YRh in P63/mmc / HSE03 / calculated band gap: 0.00 eV
MgCdSTe in R3m / GW (G0W0@r²SCAN) / calculated band gap: 1.96 eV
Ca3AgIn2 in P4/mmm / r2SCAN meta-GGA / calculated band gap: 0.00 eV
ScSCl in P-6m2 / r²SCAN0 / calculated band gap: 3.42 eV
BaSrCaFeO6 in F-43m / HSE06 hybrid DFT / calculated band gap: 0.00 eV
GaAl3N3Sb in P3m1 / r2SCAN meta-GGA / calculated band gap: 0.00 eV
NbTi2AlB in P4/mmm / HSE06 hybrid DFT / calculated band gap: 0.00 eV
davemaoite (monocalcium silicate) in Pm-3m / DD-RSH-CAM / calculated band gap: 7.71 eV
AgBi3O6 in P2/m / HSE06 hybrid DFT / calculated band gap: 1.51 eV
MgCu2SiS4 in I-42m, +1.5% biaxial strain in the (001) plane / mBEEF / calculated band gap: 2.27 eV; vs measured: unstrained MgCu2SiS4 (Pmn21): band gap = 3.2 eV (powder, UV/Vis/NIR diffuse reflectance)
Ti2AlC in R-3m / SOGGA11 / calculated band gap: 0.00 eV; vs measured: Ti2AlC (MAX phase): band gap = 0 eV (metallic, no gap)
Zn3S2Se in P3m1, (0001)-plane biaxial strain: -1.5% / DFT-LDA / calculated band gap: 1.56 eV
RhCuTe4 in P2/m, 4 GPa / optB88-vdW / calculated band gap: 0.00 eV
Y6Pd2LiHg3 in I4mm / HSE06 hybrid DFT / calculated band gap: 0.00 eV
Ag2CaSnS4 in I-42m / HSE06 hybrid DFT / calculated band gap: 2.15 eV
ordered Zr2In0.5Ga0.5 in C2/m / HSE06 hybrid DFT / calculated band gap: 0.00 eV
Hf3CN2 in P-62m, same cell size and shape as Nb3CN2 / HSE06 hybrid DFT / calculated band gap: 0.00 eV
Mg3Cd2HgS6 in P3m1 / HSE06 hybrid DFT / calculated band gap: 2.07 eV
L12 TiPd3 in Pm-3m, +3% uniaxial strain along [111] / r2SCAN meta-GGA / calculated band gap: 0.00 eV
TaMoCN in Pmn21, same cell size and shape as TaNbCN / HSE06 hybrid DFT / calculated band gap: 0.00 eV
chalcopyrite-type zinc silicon diphosphide, (001)-plane biaxial strain: +1.5% / HSE06 hybrid DFT / calculated band gap: 1.84 eV; vs measured: unstrained ZnSiP2 (I-42d): band gap = 2.07 eV (experimental pseudodirect gap quoted from Landolt-Börnstein)
AuAlS2 in C2/c, +0.75% biaxial strain in the (001) plane / evGW0@PBEsol / calculated band gap: 1.36 eV
Ga2CS in I-42d / HSE06 hybrid DFT / calculated band gap: 2.53 eV
Cs2AcLaS3O in Pm / SCAN+rVV10 / calculated band gap: 2.68 eV
Tl3TeBr in C2/m, (100)-plane biaxial strain: +1.5% / HSE06 hybrid DFT / calculated band gap: 0.96 eV
ordered Mg0.5Cd0.5S in P4/mmm / DFT (PBEsol) (remark: doubtful: the gap is so narrow that the bands may be crossed or inverted) / calculated band gap: 0.06 eV
Fr3Cs3H2Cl4 in C2/m / OFR2 / calculated band gap: 2.94 eV
Ga3AlP2As2 in Fmm2, shear strain of +1.8% between the [010] and [001] directions / r²SCAN+D3(BJ)-ATM / calculated band gap: 1.49 eV
B4 magnesium selenide, uniaxially strained by +2.25% along [1-100] / r2SCAN meta-GGA / calculated band gap: 3.27 eV; vs measured: unstrained MgSe (zincblende, F-43m): band gap = 4.0 eV
Pt7Ni in Fm-3m, (001)-plane biaxial strain: +1% / WC / calculated band gap: 0.00 eV
LaY4Si2O12 in C2/m / r2SCAN meta-GGA / calculated band gap: 0.00 eV
SrBeSbH in P3m1 / HSE06 hybrid DFT / calculated band gap: 1.96 eV